Calculated properties

| formula | space group | method | result | experiment |
|---|---|---|---|---|
| rhombohedral rhodium(III) oxide | R-3c | PBE | a 5.176 Å; unit-cell edge length c 14.030 Å | a = 5.11, c = 13.83 Å (D5_1 type (corundum)) |
| tetragonal LuAu$_2$ | I4/mmm | MS2 | a 3.616 Å; unit-cell edge length c 8.863 Å | a = 3.623, c = 8.875 Å (MoSi2 type) |
| FeB-type lanthanum monosilicide | - | PBE0 | a 8.439 Å; unit-cell parameter b 4.000 Å; unit-cell edge length c 6.061 Å | a = 8.38, b = 3.99, c = 6.02 Å (diffraction, on the paper's own axes) |
| tetragonal Heusler Rh$_2$FeSn | - | HSE06+D3 | a 4.099 Å; unit-cell edge length c 6.832 Å | a = 4.15, c = 6.912 Å (tetragonally distorted Heusler, 293 K) |
| cubic europium(II) fluoride | Fm-3m | PBE+D3 | a 5.836 Å | a = 5.8 Å (fluorite, 298 K) |
| RbPb2Br5 | I4/mcm | PBE0 | a 8.503 Å; unit-cell edge length c 15.238 Å | a = 8.445, c = 14.593 Å (tetragonal (NH4)Pb2Br5 type, 300 K, synchrotron X-ray powder diffraction) |
| face-centered cubic nickel | - | OFR2 | a 3.466 Å | a = 3.52 Å (cubic, 300 K) |
| red bronze KMo3O9 | C2/m | revTPSS | a 15.331 Å; unit-cell parameter b 7.726 Å; unit-cell edge length c 6.412 Å; unit cell parameter beta 92.26 deg | - |
| tetragonal lutetium nickel borocarbide | I4/mmm | r²SCAN+D3 | a 3.425 Å; unit-cell edge length c 10.508 Å | a = 3.464, c = 10.631 Å (diffraction) |
| hexagonal Laves phase ScOs$_2$ | - | optB88-vdW | a 5.218 Å; unit-cell edge length c 8.521 Å | a = 5.179, c = 8.484 Å (C14) |
| TiS3 | P21/m | PBE | a 5.033 Å; unit-cell parameter b 3.418 Å; unit-cell edge length c 9.718 Å; unit cell parameter beta 96.06 deg | a = 4.968, b = 3.401, c = 8.81 Å (295 K, powder X-ray diffraction, on the paper's own axes) |
| B1 cerium nitride | - | PBEsol | a 4.989 Å | a = 5.018 Å (pure and stoichiometric) |
| triclinic K$_2$Mn(SO$_4$)$_2$·2H$_2$O | P-1 | BLYP | a 6.726 Å; unit-cell parameter b 7.696 Å; unit-cell edge length c 10.984 Å; unit cell angle ∠(b, c) 72.31 deg; unit cell parameter beta 73.43 deg; unit cell angle ∠(a, b) 68.64 deg | - |
| B2 thallium bromide | - | BLYP | a 4.189 Å | a = 3.98 Å (CsCl type) |
| tetragonal tungsten oxytetrachloride | I4 | PBE+U | a 9.720 Å; unit-cell edge length c 3.973 Å | a = 8.48, c = 3.99 Å |
| KSi2P3 | C2/c | optB86b-vdW | a 10.165 Å; unit-cell parameter b 10.164 Å; unit-cell edge length c 21.013 Å; unit cell parameter beta 96.94 deg | - |